Simulation summary

crystal  space group  case  method  remark  result  lab value
FePdNi  C2/m  -  DFT (PBEsol)  -  average DOS within approximately ±0.2 eV of the Fermi level 0.750 states/eV per atom; electron spin polarization in an energy window around EF -58.18 %; G_Hill 78.69 GPa; VRH Young's modulus 209.4 GPa; maximum site-projected spin moment 2.873 μ_B; VRH Poisson's ratio 0.331  -
ordered Cd₀.₈₇₅Hg₀.₁₂₅Se₀.₈₇₅Te₀.₁₂₅  P3m1  -  hybrid DFT (HSE06)  -  calculated direct gap Eg,dir 0.636 eV  -
hafnium oxide  Pbca  -  vdW-DF3-opt1  -  CBM effective mass 0.92 m0  -
TiAg  R3̄m  -  DFT (r2SCAN)  -  volume 17.0 Å³ per atom  TiAg (P4/mmm): volume 17.17 Å³/atom (diffraction)
Ti₄Pt₇Ge₆  Im3̄m  at 2.5 GPa  LAK  -  net spin moment 0.38 μ_B/atom  -
Pb₂CdSnSe₂S₂  Pm  +0.8% biaxial strain in the (100) plane  SOGGA11  -  volume 25.1 Å³ per atom  -
Ga₂PN  Pmc2₁  -  GW (G₀W₀@HSE06)  -  calculated energy band gap 1.42 eV  -
TiPt₃Au₂  Cmmm  -  PET-OMat-S (machine-learned potential)  -  incompressibility 194 GPa  -
GdNaS₂  R3̄m  -  hybrid DFT (HSE06)  -  net spin moment 1.75 μ_B/atom  saturation moment per atom 1.8 μB (powder, 0.5 K, SQUID magnetometry)
URh2Si2  Fmmm  -  MACE-MPA-0 (machine-learned potential)  -  volume 16.5 Å³ per atom  URh2Si2 (I4/mmm): volume 15.94 Å³/atom (diffraction)
Mg₂LaTaO₆  R3̄  at 10 GPa  DFT (r2SCAN)  -  unit-cell parameter a 5.477 Å; length of lattice vector c 14.04 Å; crystallographic density Dx 6.346 g/cm^3; average nearest-neighbor distance 2.007 Å; min. La–1NN distance 2.371 Å; longest La bond length in the first coordination shell 2.371 Å  -
YMn₂Co₂  I4/mmm  -1% biaxial strain in the (110) plane  DFT (r2SCAN)  doubtful  net spin moment 0.00 μ_B/atom  -
PdCo₆  C2/m  -  DFT (PBEsol)  -  ⟨dNN⟩ (Pd site, 12-fold coordination) 2.563 Å  -
Ti₄NbCo₅  P4/mmm  -1.6% biaxial strain in the (100) plane  DFT (r2SCAN)  doubtful  average DOS within approximately ±0.2 eV of the Fermi level 0.642 states/eV per atom; electron spin polarization in an energy window around EF 40.55 %; maximum site-projected spin moment 1.402 μ_B  -
ordered Mg₀.₅Zn₀.₅Se  P6̄m2  +1% uniaxial strain along [0001]  PET-MAD-S 1.6+D3(BJ) (machine-learned potential)  -  total energy per atom referenced to zero strain 0.469 meV/atom; uniaxial stress σ (positive in tension) 0.612 GPa  -
Co2Cu4AgTi  Pmm2  -  DFT (PBEsol)  -  net spin moment 0.12 μ_B/atom  -